DFT results

compound	symmetry	functional	result	lab value
ZrSnF6	R-3	r2SCAN	electronic permittivity 2.37; lowest optical vibration at Γ 41 cm⁻¹; highest vibration at Γ, with the longitudinal shift 599 cm⁻¹; mean frequency of the polar vibrations 102 cm⁻¹	-
NaSr2IO6	R-3	r2SCAN	electronic permittivity 3.20	-
BiPO4	I41/amd	r2SCAN	electronic permittivity 3.93; lowest optical vibration at Γ 78 cm⁻¹; highest vibration at Γ, with the longitudinal shift 1149 cm⁻¹	-
KZnScTe3	Cmcm	r2SCAN	electronic permittivity 7.15; lowest optical vibration 37 cm⁻¹; highest vibration at Γ, with the longitudinal shift 244 cm⁻¹; largest principal refractive index 2.88; largest principal Born charge of Sc 4.96 e	-
ThSi4O10	P4/ncc	r2SCAN	electronic permittivity 2.49; lowest optical vibration at Γ -6 cm⁻¹; highest vibration at Γ, with the longitudinal shift 1299 cm⁻¹	-
LiZr2N3	C2/m	r2SCAN	electronic permittivity 9.22; lowest optical vibration 74 cm⁻¹; highest vibration at Γ, with the longitudinal shift 665 cm⁻¹; largest principal refractive index 3.09; largest principal Born charge of Zr 9.35 e	-
CaHF	F-43m	r2SCAN	electronic permittivity 2.71; lowest optical vibration at Γ 267 cm⁻¹; highest vibration at Γ, with the longitudinal shift 1087 cm⁻¹; mean frequency of the polar vibrations 291 cm⁻¹	-
Na3VO4	Pmn21	r2SCAN	electronic permittivity 2.55; lowest optical vibration at Γ 90 cm⁻¹; highest vibration at Γ, with the longitudinal shift 904 cm⁻¹; mean frequency of the polar vibrations 264 cm⁻¹	-
Rb2MgCl4	I4/mmm	r2SCAN	electronic permittivity 2.51	-
LiTlSe	P4/nmm	r2SCAN	electronic permittivity 7.65; lowest optical vibration at Γ 28 cm⁻¹; highest vibration at Γ, with the longitudinal shift 405 cm⁻¹; mean frequency of the polar vibrations 37 cm⁻¹	-
KSeCN	R3m	r2SCAN	electronic permittivity 2.79	-
Ac2MgSi3O10	P-1	r2SCAN	electronic permittivity 3.34; lowest optical vibration at Γ 61 cm⁻¹; highest vibration at Γ, with the longitudinal shift 1046 cm⁻¹; mean frequency of the polar vibrations 129 cm⁻¹	-
CsKTa2S6	P1	r2SCAN	electronic permittivity 4.72; lowest optical vibration 27 cm⁻¹; highest vibration at Γ, with the longitudinal shift 485 cm⁻¹; frequency of K in step with its own copies 72 cm⁻¹	-
antiferrodistortive SrTiO3	-	r2SCAN	electronic permittivity 5.65; lowest optical vibration -88 cm⁻¹; highest vibration at Γ, with the longitudinal shift 835 cm⁻¹; largest principal refractive index 2.38; largest principal Born charge of Ti 7.13 e	SrTiO3 (perovskite, Pm-3m): electronic permittivity = 5.2
CdPt3O6	Cmmm	r2SCAN	electronic permittivity 11.29; lowest optical vibration at Γ 104 cm⁻¹; highest vibration at Γ, with the longitudinal shift 695 cm⁻¹; mean frequency of the polar vibrations 146 cm⁻¹	-
NaBe2(BO3)F2	P21	r2SCAN	electronic permittivity 2.17; lowest optical vibration 72 cm⁻¹; highest vibration at Γ, with the longitudinal shift 1428 cm⁻¹; frequency of Na in step with its own copies 150 cm⁻¹	-
LaBi2S4Br	C2/m	r2SCAN	electronic permittivity 8.75	-
KSbTe2	R-3m	r2SCAN	electronic permittivity 11.83	-
Cs8Hf4AsF21	P321	r2SCAN	electronic permittivity 2.67; lowest optical vibration -34 cm⁻¹; highest vibration at Γ, with the longitudinal shift 579 cm⁻¹; largest principal refractive index 1.78; largest principal Born charge of Hf 9.95 e	-
LiIn4F5	I4/m	r2SCAN	electronic permittivity 6.64; lowest optical vibration -24 cm⁻¹; highest vibration at Γ, with the longitudinal shift 390 cm⁻¹	-
BiMoSbO6	Pca21	r2SCAN	electronic permittivity 5.56; lowest optical vibration at Γ 41 cm⁻¹; highest vibration at Γ, with the longitudinal shift 965 cm⁻¹; mean frequency of the polar vibrations 84 cm⁻¹	-
KNaTl2Cl6	R3	r2SCAN	electronic permittivity 3.25	-
Ag3Ir(CN)6	P-31m	r2SCAN	electronic permittivity 3.23; lowest optical vibration at Γ 36 cm⁻¹; highest vibration at Γ, with the longitudinal shift 2281 cm⁻¹	-
Li2SnSe3	Cc	r2SCAN	electronic permittivity 5.20	-
Zr2TiGeO8	Cmm2	r2SCAN	electronic permittivity 5.08; lowest optical vibration 50 cm⁻¹; highest vibration at Γ, with the longitudinal shift 803 cm⁻¹; largest principal refractive index 2.34; largest principal Born charge of Zr 7.07 e	-
Ca3(SeO3)2Cl2	C2/m	r2SCAN	electronic permittivity 2.91; lowest optical vibration at Γ 18 cm⁻¹; highest vibration at Γ, with the longitudinal shift 835 cm⁻¹; lowest polar vibration 104 cm⁻¹; static birefringence 0.49	-
BiSbTeSe2	P2_1/m	r2SCAN	electronic permittivity 21.10	BiSbTeSe2 (alloy, R-3m): electronic permittivity = 35 (in the basal plane, infrared reflectance and interference fringes)
AgCu2VTe4	P-42m	r2SCAN	electronic permittivity 9.88	-
Hg2SiTe4	I-4	r2SCAN	electronic permittivity 11.38	-
K2Li2Be3F10	P21212	r2SCAN	electronic permittivity 1.67	-
MoSi2O7	C2	r2SCAN	electronic permittivity 2.53; lowest optical vibration at Γ 52 cm⁻¹; highest vibration at Γ, with the longitudinal shift 1192 cm⁻¹	-
Lu2CdS4	Fd-3m	r2SCAN	electronic permittivity 5.69	-